First-principles data

compound & space group & case & functional & remark & result & lab value \\
\hline
tetragonal SnSmCs & P4/nmm & - & DFT-r2SCAN & - & volume 45.9 Å³ per atom & - \\
orthorhombic IrBiS$_{3}$ & Pnma & - & r2SCAN+rVV10 & - & volumetric mass density 8.26 g cm⁻³; signed distance to the hull of all other phases (positive above) 12 meV per atom; cohesive energy 4.37 eV per atom & - \\
tetragonal Bi$_{2}$Co$_{2}$Cs & I4/mmm & double counting: fixed, kelvin: 600 & PBEsol+DMFT at 600 K with a fixed double counting, paramagnetic & - & DMFT-calculated electronic gap of the paramagnet 0.0 eV; effective mass enhancement from dynamical mean-field theory 3.0; DMFT electronic specific heat coefficient per formula unit 53.0 mJ/(mol K²); maximum single-axis long-lived local moment of the paramagnetic phase from DMFT 1.0 μ_B; largest DMFT instantaneous local moment m$_{inst}$ along the spin quantisation axis 1.66 μ_B & - \\
trigonal barium cadmium tantalate (Ba$_{3}$CdTa$_{2}$O$_{9}$) & P$\bar{3}$m1 & - & DFT-r2SCAN & - & calculated direct gap E$_{g}$^dir 4.24 eV & - \\
orthorhombic NbThLuO$_{6}$ & Imm2 & - & DD-r2SCANH with spin-orbit coupling & - & calculated electronic band gap 3.97 eV & - \\
orthorhombic OsGdB$_{2}$ & Pnma & - & DFT-PBE & - & maximum local magnetic moment 6.86 μ_B; volume magnetization μ$_{0M}$ 1.56 T; abs((N_↑ − N_↓)/(N_↑ + N_↓)) at E$_{F}$ 2 %; ferromagnetic stabilization energy relative to the lowest competing magnetic order 9 meV per magnetic atom & - \\
trigonal Be$_{4}$VTi & P$\bar{3}$m1 & - & DFT-r2SCAN & - & volume 10.4 Å³ per atom & - \\
NaBeAsO4 & I-4 & - & DFT-r2SCAN & - & enthalpy of formation -2.08 eV per atom & - \\
CsNaFe2O4 & Pc & - & DFT-r2SCAN & - & calculated electronic band gap 2.65 eV & - \\
SrCaY2O5 & Cmcm & - & DFT-r2SCAN & - & enthalpy of formation -3.51 eV per atom & - \\
AlCr2Ta3O12 & I41md & - & a study of an altermagnet's splitting in HSE06 (with r2SCAN+U's k-mesh correction) & from a coarse k-mesh & HSE06-calculated average altermagnetic (AM) splitting of opposite-spin bands 0.048 eV & - \\
triclinic Hf$_{5}$In$_{2}$O$_{13}$ & P1 & - & DFT-PBE & - & enthalpy of formation -2.92 eV per atom & - \\
cubic Pb$_{2}$CsF$_{6}$ & Fm$\bar{3}$m & - & DFT-r2SCAN & - & volumetric mass density 5.47 g cm⁻³; signed distance to the hull of all other phases (positive above) 120 meV per atom; cohesive energy 3.77 eV per atom; density of states at the Fermi level 0.16 per eV per atom & - \\
rhombohedral Ti$_{3}$Ac$_{2}$La$_{2}$O$_{12}$ & R$\bar{3}$ & - & DFT-r2SCAN & - & net magnetization 0.00 μB/atom & - \\
beta-platinum(IV) oxide & - & - & DFT-HSE06 & - & volume 10.6 Å³ per atom & - \\
orthorhombic TlK$_{5}$P$_{2}$S & Imm2 & - & DFT-r2SCAN & - & volume 37.6 Å³ per atom & - \\
orthorhombic indium zinc sulfide (ZnIn$_{2}$S$_{4}$) & Cmcm & - & DFT-PBE & - & calculated direct gap E$_{g}$^dir 0.54 eV & ZnIn2S4 (hexagonal, P63mc): band gap = 2.4 eV (powder, UV-vis diffuse reflectance) \\
cubic BeIrLiSi & F$\bar{4}$3m & - & DFT-PBE & - & volume 11.6 Å³ per atom & - \\
tetragonal AlZr$_{2}$ & I4/mmm & - & DFT-PBE & - & net magnetization 0.00 μB/atom & - \\
rhombohedral V$_{2}$CO & R$\bar{3}$m & spin-unpolarized & DFT-r2SCAN & - & incompressibility 271 GPa & - \\
tetragonal Ni$_{2}$YP$_{2}$ & I4/mmm & - & DFT-r2SCAN & - & net magnetization 0.00 μB/atom & - \\
tetragonal IrRhMn & I4mm & - & DFT-r2SCAN & - & volumetric mass density 14.20 g cm⁻³; signed distance to the hull of all other phases (positive above) 23 meV per atom; cohesive energy 5.56 eV per atom; density of states at the Fermi level 0.78 per eV per atom & - \\
monoclinic Pt$_{3}$Si & - & - & DFT-r2SCAN & - & enthalpy of formation -0.53 eV per atom & Pt3Si (phase not stated): formation enthalpy = -211 kJ/mol (298 K) \\
monoclinic Pt$_{3}$BrCl$_{5}$ & P2$_{1}$ & - & DFT-HSE06 & - & calculated direct gap E$_{g}$^dir 2.46 eV & - \\
triclinic ReHg$_{3}$O$_{6}$ & P$\bar{1}$ & - & r2SCAN+rVV10 & - & enthalpy of formation -1.02 eV per atom & - \\
monoclinic magnesium bisulfate (Mg(HSO$_{4}$)$_{2}$) & P2$_{1}$/c & - & HSE06+D3 & - & volume 11.1 Å³ per atom & - \\
tetragonal Al$_{2}$RbF$_{7}$ & P4/mmm & - & DFT-r2SCAN & - & volume 13.0 Å³ per atom & - \\
Co3Sb4O6F6 & R3 & - & r2SCAN+U & - & enthalpy of formation -1.91 eV per atom & - \\
La2Cr2O3Se2 & I4/mmm & - & DFT-r2SCAN & - & volumetric mass density 6.19 g cm⁻³; signed distance to the hull of all other phases (positive above) 57 meV per atom; cohesive energy 5.62 eV per atom & - \\
cubic PtNaAs & P2$_{1}$3 & - & DFT-r2SCAN & - & net magnetization 0.00 μB/atom & - \\
monoclinic VCr$_{4}$TlS$_{8}$ & C2/m & - & DFT-r2SCAN & - & volumetric mass density 4.59 g cm⁻³; signed distance to the hull of all other phases (positive above) 15 meV per atom; cohesive energy 4.20 eV per atom & - \\
tetragonal Os$_{4}$YLaSi$_{4}$ & P4/nmm & - & DFT-r2SCAN & - & net magnetization 0.00 μB/atom & - \\